Simulation summary

## NbS<sub>2</sub>, 2D sheet, two layers, parallel, S over S
LDA results
density of states within about 0.2 eV of the Fermi level: 0.631 states/eV per atom

## tetragonal AlGaP<sub>2</sub> (P-4m2), 1 + 1 superlattice
LAK results
volume: 21 Å³/atom

## ZrS<sub>2</sub>, 2D sheet, two layers, parallel, S over Zr
r2SCAN results
ionization energy: 6.7 eV

## trigonal Ta<sub>2</sub>SnSiC<sub>4</sub> (P3m1), 3 + 3 superlattice
PBEsol results
density of states within about 0.4 eV of the Fermi level: 0.324 states/eV per atom

## tetragonal Hf<sub>2</sub>GeSiS<sub>2</sub> (P-4m2)
PBE results
remark: doubtful: it includes the strain energy of another functional's geometry
formation energy: -1.1 eV/atom

## monoclinic AlGaNP (Pm), 1 + 1 superlattice
HSE06 results
remark: doubtful: the step to a band edge, which was taken from another method's bands, may not hold here
calculated band gap: 0.0 eV

## WSeTe, 2D sheet
r2SCAN results
remark: doubtful
electron affinity: 3.2 eV

## orthorhombic CdHgSTe (Pmm2)
PBE results
remark: doubtful: it includes the strain energy of another functional's geometry
formation energy: -0.3 eV/atom

## trigonal TaNbCN (P3m1), 2 + 2 superlattice
rSCAN results
volume: 11 Å³/atom

## orthorhombic Al<sub>2</sub>Ga<sub>2</sub>P<sub>3</sub>N (Amm2), 1 + 1 superlattice
GFN1-xTB (tight binding) results
volume: 20 Å³/atom

## monoclinic Pd<sub>4</sub>SnPbGe<sub>2</sub> (Pm), 1 + 1 superlattice
LDA results
volume: 17 Å³/atom

## monoclinic InGaN<sub>2</sub> (Cm)
WC results
calculated band gap: 0.5 eV
measured: In0.5Ga0.5N (alloy, wurtzite, P63mc): band gap = 1.75 eV (film, 295 K, optical absorption)

## rhombohedral MnFeC<sub>2</sub>O<sub>6</sub> (R-3), 1 + 1 superlattice
PBEsol results
remark: not the ground state
transverse speed of sound in a polycrystal: 2.673 km/s
elastic Debye temperature: 420.9 K

## Ni2SeTe (P-6m2)
PBE results
density of states within about 0.4 eV of the Fermi level: 0.697 states/eV per atom

## cubic LaAlO3 (Pm-3m)
r2SCAN results
formation energy: -3.6 eV/atom
measured: LaAlO3 (perovskite, R-3c): formation enthalpy = -1801.6 kJ/mol, or -3.7345 eV/atom (298 K)

## Sb<sub>2</sub>Se<sub>2</sub>Te, 2D sheet, two layers, turned 180°, Se over Te
HSE06 results
calculated smallest direct gap: 0.954 eV